With CHGNet 0.3.0 (machine-learned potential), we obtain for cubic Au (No. 225) a longitudinal speed of sound in a polycrystal of 2.556 km/s, a transverse speed of sound in a polycrystal of 0.655 km/s and an elastic Debye temperature of 84.68 K. As measured, it has a longitudinal speed of sound of 3240 m/s (293 K, hard drawn), a transverse speed of sound of 1220 m/s, or 1.22 km/s and a Debye temperature of 170 K (3-layer polytype, calorimetric, Debye curve fitted where Cm = half of 3R).

With PET-OMat-S (machine-learned potential), we obtain for trigonal AuBiSe2 (No. 156) a volume of 31.9 Å³ per atom.

With GGA-PBEsol, we obtain for tetragonal Ti2Ru3RhAl2 (No. 123) (-2% biaxial strain in the (001) plane) a volume of 13.5 Å³ per atom.

With revPBE, we obtain for ReSTe (F-43m) a volume of 22.5 Å³ per atom. Experimentally, ReSTe (F-43m) has a volume of 21.11 Å³/atom (296 K, diffraction).

Calculations on orthorhombic ordered Mg0.75Zn0.25O (No. 65) with GGA-PBEsol yield a shear modulus (Hill average) of 107.0 GPa, a Young's modulus (Hill average) of 264.5 GPa and an energy relative to the C2/m structure of 0.79 meV/atom.

Calculations on Cr10BGe6 (P-31m) with GGA-PBE yield a lattice constant a of 7.148 Å and a lattice constant c of 4.843 Å.

Calculations on cubic SrCuSb (No. 216) with PBE+D3 yield a volume of 25.2 Å³ per atom.

Calculations on NaCl-type GaN with PET-OMAD-S (machine-learned potential) yield a formation energy of -0.18 eV per atom. In experiments on GaN (P63mc), the formation enthalpy is -37.7 kcal/mol (N2 equilibrium pressure).

With LDA, we obtain for Mg2GeSiN4 (Pc) (+4.5% shear strain between [100] and [010]) an electron effective mass of 0.31 electron masses.

With rev-vdW-DF2, we obtain for BN (P-6m2) (+1.5% biaxial strain in the (0001) plane) (remark: doubtful: the k-points may have missed a band edge, or a crossing of bands) an electron effective mass of 0.82 electron masses.

With GGA-PBE, we obtain for trigonal ordered CuAl0.25Ga0.75O2 (No. 164) (-1.2% biaxial strain in the (0001) plane) a lattice constant a of 2.950 Å, a lattice constant c of 23.18 Å, a density of 5.877 g/cm³, a mean distance to the nearest neighbour of 1.904 Å, a shortest distance from Ga to its first shell of neighbours of 1.998 Å and a longest distance from Ga to its first shell of neighbours of 1.998 Å.

With MACE-MPA-0 (machine-learned potential), we obtain for anti-Ruddlesden–Popper Ca4As2O (-1% uniaxial strain along [001]) an energy relative to the unstrained cell of 0.644 meV/atom and a uniaxial stress, positive in tension of -0.896 GPa.

Calculations on CaZrSb2 (R-3m) with BLYP (remark: without LO-TO splitting) yield a highest zone-center phonon of 172 cm⁻¹.

With GFN1-xTB (tight binding), we obtain for orthorhombic SnSi2 (No. 44) a volume of 25.0 Å³ per atom.

Calculations on orthorhombic In3Ga3PAs5 (No. 25) with PET-OMat-S (machine-learned potential) (remark: without LO-TO splitting) yield a highest zone-center phonon of 311 cm⁻¹.

Calculations on AgCuAl2 (P-6m2) with EAM (force field) (remark: doubtful: it relaxed to a cell whose proportions differ from the given one's by over 8%) yield a shear modulus (Hill average) of 29.17 GPa, a Young's modulus (Hill average) of 79.97 GPa, an elastic constant C11 of 168.1 GPa, an elastic constant C12 of 99.47 GPa, an elastic constant C13 of 71.18 GPa and an elastic constant C33 of 128.2 GPa.